Computed values

Q: What does r²SCAN give for InGaO3 [I4/mcm] (7.5 GPa)?
A: The atomic volume is 10.4 Å³/atom.
In experiments on InGaO3 (P63/mmc) at ambient pressure, the volume is 11.42 Å³/atom (diffraction).

Q: What does vdW-DF-C09 give for PbCdSSe [R3m] (under biaxial strain of -1.5% in the (0001) plane)?
A: The atomic volume is 23.9 Å³/atom.

Q: What does PET-OMAD-S (machine-learned potential) give for Be5S4Se [I-4m2]?
A: The atomic volume is 14.7 Å³/atom.

Q: What does PET-OMat-S (machine-learned potential) give for LiRhPtBi [F-43m] (3 GPa)?
A: The atomic volume is 16.5 Å³/atom.

Task: estimate the PET-OMat-S (machine-learned potential) result for Ga4AlP2Sb3 [R3m].
Answer: atomic volume 26.3 Å³/atom

Task: estimate the GGA-PBE result for ordered AgCl0.5I0.5 [R-3m].
Answer: atomic volume 25.6 Å³/atom

Q: What does MACE-MPA-0 (machine-learned potential) give for AuAlSn2O6 [Pmm2] (5 GPa)?
A: The atomic volume is 12.9 Å³/atom.

Task: estimate the r²SCAN result for β-MoB.
Answer: atomic volume 10.3 Å³/atom
In experiments on MoB (I41/amd), the volume is 10.23 Å³/atom (diffraction).

Task: estimate the GGA-PBEsol result for HfTaN2 [Amm2] (+1% uniaxial strain along [001]).
Answer: atomic volume 10.9 Å³/atom

Q: What does GGA-PBEsol give for LaSbIn2O6 [P-3m1]?
A: The atomic volume is 15.0 Å³/atom.

Task: estimate the DFT-LDA result for Na3SbAs2Cl2 [Fmm2] (1.5 GPa).
Answer: atomic volume 21.6 Å³/atom

Q: What does GGA-PBEsol give for ordered AgGa0.5Al0.5O2 [C2/m] (20 GPa)?
A: The atomic volume is 9.8 Å³/atom.

Q: What does MEAM (force field) give for Co [Fd-3m]?
A: The atomic volume is 11.5 Å³/atom.
In the lab, Co (Fm-3m) shows a volume of 11.13 Å³/atom (diffraction).

Task: estimate the GGA-PBE result for ordered SrHf0.5Ti0.5O3 [P4/mmm] (9 GPa).
Answer: atomic volume 12.6 Å³/atom

Task: estimate the PET-OMat-S (machine-learned potential) result for Co4PtNi2Al [R-3m].
Answer: atomic volume 11.8 Å³/atom

Q: What does SevenNet-l3i5 (machine-learned potential) give for La2V2O9 [C2/m] (10 GPa)?
A: The atomic volume is 12.6 Å³/atom.

Q: What does GGA-PBEsol give for TaWMo2Si8 [Cmm2] (1.5 GPa)?
A: The atomic volume is 13.5 Å³/atom.

Task: estimate the rev-vdW-DF2 result for ilmenite-type MgSnO3.
Answer: atomic volume 11.5 Å³/atom

Task: estimate the GGA-PBE result for Pb6OTe5 [C2/m].
Answer: atomic volume 33.1 Å³/atom

Q: What does r2SCAN+D3(BJ) give for LiBeSb [P63/mmc]?
A: The atomic volume is 19.0 Å³/atom.
Experiment gives LiBeSb (P63mc) a volume of 16.78 Å³/atom (diffraction).

Q: What does GFN1-xTB (tight binding) give for InGaN2 [P3m1] (at 6 GPa)?
A: The atomic volume is 14.1 Å³/atom.

Q: What does PET-OMAD-S+D3(BJ) (machine-learned potential) give for Li6SbBi [R-3m] (under biaxial strain of +1% in the (0001) plane)?
A: The atomic volume is 16.5 Å³/atom.

Task: estimate the PBEsol+SOC result for body-centered cubic Nb.
Answer: atomic volume 17.7 Å³/atom
Experiment gives Nb (Im-3m) a volume of 18.07 Å³/atom (diffraction).

Task: estimate the rVV10 result for GaN [P63/mmc] (at 6 GPa).
Answer: atomic volume 13.9 Å³/atom
In experiments on GaN (P63mc) at ambient pressure, the volume is 11.52 Å³/atom (diffraction).

Q: What does vdW-DF-C09 give for L12 Ni3Si?
A: The atomic volume is 10.4 Å³/atom.

Q: What does MACE-MPA-0 (machine-learned potential) give for half-Heusler DyPtBi (remark: not the ground state)?
A: The atomic volume is 25.3 Å³/atom.

Q: What does PBE+D3(BJ) give for ordered Sb2S1.5Te1.5 [C2/m] (+1.2% uniaxial deformation along [001])?
A: The atomic volume is 28.4 Å³/atom.

Task: estimate the WC result for LiCaGa [P-6m2].
Answer: atomic volume 22.4 Å³/atom

Task: estimate the GGA-PBEsol result for Ag3Cu3Sn2 [Pm] (under biaxial strain of +1% in the (100) plane).
Answer: atomic volume 16.4 Å³/atom

Task: estimate the GGA-PBE result for Li3CuF6 [R-3].
Answer: atomic volume 10.6 Å³/atom

Q: What does PBE+D2 give for 1T-NbSe2?
A: The atomic volume is 21.9 Å³/atom.
As measured, NbSe2 (P-6m2) has a volume of 21.56 Å³/atom (diffraction).

Task: estimate the rev-vdW-DF2 result for AgLiTa2S6 [Cmmm] (6 GPa).
Answer: atomic volume 18.8 Å³/atom